Simulation summary

Crystal & Symmetry & Case & Theory & Remark & Result & lab value \\
\hline
Sc₂O₂S & P6₃/mmc & +1.5% uniaxial strain along [1-100] & DFT (PBEsol) & - & mean transverse strain -0.459 % & - \\
CoNiCuAl₃ intermetallic & Cmcm & - & DFT-LDA & - & volume 11.8 Å³/atom & - \\
CsKSe (cesium potassium selenide) & F-43m & - & r2SCAN+D4 & - & calculated band gap 2.21 eV & - \\
Nb₂SiN & P4/mmm & - & DFT (r2SCAN) & - & volume 13.9 Å³/atom & - \\
Ga₃AlAs₄ (gallium aluminum arsenide) & P3m1 & - & GW (G0W0@PBE) & - & calculated smallest direct gap 1.407 eV & Ga0.75Al0.25As (alloy, F-43m): band gap 1.81 eV (film, 300 K, direct, reflectivity) \\
D022 Ni₃V & I4/mmm & at 16 GPa & MACE-MPA-0 (machine-learned potential) & - & volume 10.6 Å³/atom & Ni3V (I4/mmm) at ambient pressure: volume 11.14 Å³/atom (diffraction) \\
Nb₂TiCN₂ & P3m1 & - & DFT (PBEsol) & - & density of states within about 0.2 eV of the Fermi level 0.446 states/eV per atom & - \\
β-NbPO₅ & Pnma & - & DFT (PBEsol) & doubtful & hole mass (harmonic mean over directions) 1.904 m_e & - \\
In₃AlPAs₃ & Pm & at 4.5 GPa & DFT (PBE) & - & volume 25.2 Å³/atom & - \\
AlBN₂ & R3m & +1% uniaxial strain along [0001], other dimensions held & DFT (PBEsol) & - & lowest optical phonon at the zone centre (negative if imaginary) 301.2 cm⁻¹; mean electronic relative permittivity 4.913; long-wavelength refractive index (mean over directions) 2.217; birefringence (extraordinary less ordinary index) 0.001 & - \\
gamma AlTi & - & - & DFT (r2SCAN) & - & volume 16.1 Å³/atom & - \\
TiPtSe₄ (titanium platinum selenide) & P-3m1 & - & DFT-LDA & - & calculated band gap 0.00 eV & - \\
zinc-blende GaN & F-43m & - & HSE03 & - & calculated band gap 2.82 eV & band gap 3.23 eV (zincblende, 298 K) \\
In₄GaAlAs₆ (indium gallium aluminum arsenide) & Cm & at 1 GPa & DFT (r2SCAN) & - & longest distance from In to its first shell of neighbours 2.621 Å; change in volume -1.523 % & - \\
GeSi₄C₅ & P3m1 & - & DFT (PBEsol) & - & energy of formation -0.13 eV/atom & - \\
SmCrGe (samarium chromium germanide) & Pnma & - & DFT (PBE) & - & energy of formation -0.38 eV/atom & - \\